When O4SSc4Se (Pmmn) is calculated with r²SCAN+rVV10, the E_f is -3.33 eV atom⁻¹.
We ran HSE06 on BiCl6Y (R-3) and found that its calculated minimum direct band gap is 4.67 eV.
We ran r2SCAN on PbZrSi2O8 (Pmma) and found that its ρ is 5.93 g/cm³, its energy relative to competing phases is 62 meV/atom and its cohesive energy per atom is 6.03 eV atom⁻¹.
When Ti2Sb (I4/mmm) is calculated with r²SCAN+rVV10, the ρ is 6.40 g/cm³, the cohesive energy per atom is 4.77 eV atom⁻¹ and the DOS(E_F) is 0.73 per eV per atom.
We ran PBEsol interface line-up with HSE06 oxide band edges on TiN/HfO2 (2.9 nm)/SiO2 (0.4 nm) with 1 Al and 1 Y in the cap plane and 1 Pt and 1 Ru in the contact plane and found that its metal gate EWF is 4.72 eV.
We ran r2SCAN on MgRh2Ge (Fm-3m) and found that its E_f is -0.64 eV atom⁻¹.
When the (11-22) surface of TaN (P-62m) is calculated with r²SCAN+rVV10, the E_surf is 3.07 J/m².
We ran r²SCAN+rVV10 on a (100)-oriented ReO3-type uranium trioxide surface (atoms: as cut) and found that its semilocal ionization energy is 8.27 eV and its electron affinity at the semilocal level is 6.43 eV.
We ran VASP (PBEsol with hybrid band edges) on GaN doped to 10^16.8 cm⁻³ with magnesium and grown at 1000 °C with the anion chemical potential a fraction 1 of the way from the anion-poor to the anion-rich limit and found that its acceptor energy level is 0.529 eV.
We ran VASP (PBEsol) on (Zn, S)-codoped GaP (10^17.5 and 10^17.3 cm⁻³, respectively) grown at 1000 °C and an anion share of 0.6 and found that its log₁₀ of the hole density in cm⁻³ is 17.01, its log10 of the compensating charge density in cm⁻³ is 17.3, its decimal logarithm of the solubility in atoms per cubic centimetre is 20.48 and its supersaturation of the dopant is -0.766 eV.
We ran PBE on a (111)-oriented Ag2AlSc surface (Fm-3m) and found that its E_surf is 1.24 J/m².
When SnSe with a SnS content of 35% and sodium doping of 10^19.86 cm⁻³, for a growth temperature of 510 °C and an anion share of 1 is calculated with VASP (PBEsol with hybrid band edges) (remark: in holes, at the solubility limit), the log10 of the maximum achievable doping in cm⁻³ is 20.14.
When alpha-dysprosium(III) sulfide is calculated with r2SCAN, the E_f is -2.40 eV atom⁻¹.
We ran VASP (PBEsol with hybrid band edges) on SnS doped to 10^18.75 cm⁻³ with thallium and grown at 300 °C with the anion chemical potential a fraction 1 of the way from the anion-poor to the anion-rich limit (remark: an upper limit) and found that its log10 of the compensating charge density in cm⁻³ is 12.
We ran r²SCAN+rVV10 on CoCl2 (cobalt chloride) (P-3m1) and found that its E_exf per unit area is 14.0 meV Å⁻².
When AlRuU (P-62m) (non-spin-polarized) is calculated with r2SCAN, the V/N is 17.9 A^3/atom.
When a (101)-oriented DyNiSi surface (Pnma) (non-spin-polarized) is calculated with r2SCAN, the WF is 2.84 eV.
When Cu4ScTi (P4/mmm) is calculated with r2SCAN, the E_f is -0.18 eV atom⁻¹.
We ran r2SCAN on Pb3BiF9 (Pm-3m) and found that its ρ is 8.19 g/cm³, its energy relative to competing phases is 44 meV/atom and its cohesive energy per atom is 3.98 eV atom⁻¹.
We ran r²SCAN+rVV10 on BaRhSi (P4/nmm) and found that its ρ is 5.32 g/cm³ and its cohesive energy per atom is 5.12 eV atom⁻¹.
When BaPtSi3 (I4mm) is calculated with r2SCAN, the calculated bandgap is 0.00 eV. Experiment gives BaPtSi3 (I4mm) a band gap of 0 eV (BaNiSn3 type, a metal, no gap).
We ran r²SCAN+rVV10 on BaPt2Zr (Pmmn) and found that its ρ is 10.67 g/cm³, its energy relative to competing phases is 168 meV/atom, its cohesive energy per atom is 5.96 eV atom⁻¹ and its DOS(E_F) is 0.61 per eV per atom.
When a (131)-oriented NiScSi3 surface (Cmmm) (non-spin-polarized) is calculated with r2SCAN, the E_surf is 1.43 J/m².
We ran r²SCAN+rVV10 on the (0001) surface of SnI2 (tin(II) iodide) (P-3m1) and found that its semilocal ionization energy is 5.53 eV and its electron affinity at the semilocal level is 3.69 eV. Experimentally, SnI2 (C2/m) has an ionisation energy of 5.64 eV (film, UPS).
We ran r²SCAN+rVV10 on Cs2PdCl4 (P4/mmm) and found that its E_f is -1.69 eV atom⁻¹.
We ran our DFT code (LDA, charged gate) on Br/Ge4/H at an electron density of 4.5×10¹² cm⁻² and found that its Stark shift of the band gap is 28 meV, its voltage on the gate is -0.536 V and its t_CET is 2.02 nm.
When a (0001)-oriented HfMg2O11Ta6 surface (P-3m1) is calculated with r2SCAN, the E_surf is 1.75 J/m².
We ran HSE06 on RbInO (C2/m) and found that its calculated bandgap is 1.17 eV.
We ran r²SCAN+rVV10 on InRuY2 (P4/mmm) and found that its E_f is -0.52 eV atom⁻¹.
When O3-sodium chromite is calculated with r²SCAN+U, the maximum local magnetic moment is 2.45 μB, the magnetization is 0.00 T and the E(lowest non-FM order) − E(FM) is -19 meV per magnetic atom.
When AuHg (P-3m1) is calculated with r²SCAN+rVV10, the ρ is 16.83 g/cm³, the cohesive energy per atom is 2.20 eV atom⁻¹ and the DOS(E_F) is 0.258 per eV per atom.
When LiZn2GaO4 (Pc) (compare: mixture) is calculated with PBEsol, the GGA-PBEsol atomic volume is 11.24 A^3/atom and the PBEsol formation enthalpy ΔH_f at 0 K is -1.770 eV atom⁻¹.